First-principles data

[r2SCAN meta-GGA] cubic nickel zinc germanide (Ni2Zn3Ge) in Fd-3m, #227, substitutional Fe on the Ni site, 1 out of 8: a-axis lattice constant = 10.78 Å, ⟨d⟩ from the doped site to its 12 NNs = 2.586 Å, relative change in volume per atom = 0.763 %
[r²SCAN+D3(BJ)] rhombohedral indium bismuth telluride (InBi2Te4) in R-3m, #166: a-axis lattice constant = 4.374 Å, c-axis lattice parameter = 42.07 Å
[r2SCAN meta-GGA] Pt2In3 in P-3m1, Ag substituting for Pt, 16.7% Ag: a-axis lattice constant = 4.603 Å, c-axis lattice parameter = 5.567 Å, ⟨d⟩ from the doped site to its 11 NNs = 2.949 Å, relative change in volume per atom = 1.573 %
[r2SCAN meta-GGA] orthorhombic Au4Ag3Bi intermetallic in Pmma, #51: a-axis lattice constant = 9.532 Å, length of lattice vector b = 6.263 Å, c-axis lattice parameter = 5.084 Å
[r2SCAN meta-GGA] tetragonal cadmium tin antimonide (CdSnSb2) in I-42d, #122: a-axis lattice constant = 6.570 Å, c-axis lattice parameter = 12.97 Å, D_calc = 5.633 g/cm³, mean nearest-neighbour distance = 2.830 Å, shortest interatomic contact = 2.828 Å
[r2SCAN meta-GGA] CaMg14Hf in P-6m2: a-axis lattice constant = 6.499 Å, c-axis lattice parameter = 10.26 Å
[HSE06 hybrid DFT] orthorhombic TiSi6C7 in Imm2, #44, substitutional Ge on the C site (site 4 of 4), doped with 14.3% germanium: a-axis lattice constant = 3.077 Å, length of lattice vector b = 23.51 Å, c-axis lattice parameter = 4.421 Å, ⟨d⟩ from the doped site to its 4 NNs = 2.628 Å, relative change in volume per atom = 7.141 %
[r2SCAN meta-GGA] tetragonal rubidium zinc arsenide (RbZn4As3) in P4/mmm, #123: a-axis lattice constant = 4.150 Å, c-axis lattice parameter = 10.40 Å [observed: a = 4.171, c = 10.355 Å (200 K, diffraction)]
[r2SCAN meta-GGA] tetragonal RhPt2CuAl8 intermetallic in P422, #89, substitutional Ag on the Pt site (next to 8 Al and 2 Cu), 1 out of 4: a-axis lattice constant = 6.015 Å, c-axis lattice parameter = 5.222 Å, ⟨d⟩ from the doped site to its 10 NNs = 2.662 Å, relative change in volume per atom = 1.220 %
[DFT (PBEsol)] rhombohedral Zr2VFe3 intermetallic in R-3m, #166, substitutional Cu on the Fe site, 1 out of 12: a-axis lattice constant = 5.050 Å, c-axis lattice parameter = 11.40 Å, ⟨d⟩ from the doped site to its 12 NNs = 2.695 Å, relative change in volume per atom = 0.227 %
[r2SCAN meta-GGA] rhombohedral lithium calcium antimonide (Li4CaSb2) in R-3m, #166, substitutional Mn on the Li site (11-fold site), 1 out of 28: a-axis lattice constant = 4.649 Å, c-axis lattice parameter = 24.41 Å, ⟨d⟩ from the doped site to its 11 NNs = 3.003 Å, relative change in volume per atom = -0.537 %
[r2SCAN meta-GGA] cubic copper tin antimonide (CuSnSb) in F-43m, #216, substitutional Zn on the Cu site, 1 out of 8: a-axis lattice constant = 6.549 Å, ⟨d⟩ from the doped site to its 8 NNs = 2.908 Å, relative change in volume per atom = 1.606 %
[DFT (PBEsol)] triclinic cesium mercury iodide (Cs2Hg3I8) in P1, #1, substitutional Br on the I site (site 4 of 5), 1 out of 16: a-axis lattice constant = 7.298 Å, length of lattice vector b = 7.648 Å, c-axis lattice parameter = 11.53 Å, ⟨d⟩ from the doped site to its 2 NNs = 2.747 Å, relative change in volume per atom = -0.996 %
[r2SCAN meta-GGA] tetragonal hafnium zirconium niobium nitride (HfZr3NbN5) in I4mm, #107: a-axis lattice constant = 3.202 Å, c-axis lattice parameter = 22.84 Å, D_calc = 8.723 g/cm³, mean nearest-neighbour distance = 2.244 Å, shortest interatomic contact = 2.178 Å
[r2SCAN meta-GGA] NbWSnS6, P substituting for S (next to 2 Nb and 1 W) in a sheet, 1 in 30: a-axis lattice constant = 3.371 Å, length of lattice vector b = 17.74 Å, height difference Δz between the highest and lowest atoms = 3.250 Å, ⟨d⟩ from the doped site to its 3 NNs = 2.433 Å, change in the in-plane area per atom = -0.020 %
[r2SCAN meta-GGA] orthorhombic Zr3GeN in Cmcm, #63, substitutional Sc on the Zr site (14-fold site), 1 out of 18: a-axis lattice constant = 3.487 Å, length of lattice vector b = 11.20 Å, c-axis lattice parameter = 8.640 Å, ⟨d⟩ from the doped site to its 2 NNs = 2.244 Å, relative change in volume per atom = -0.107 %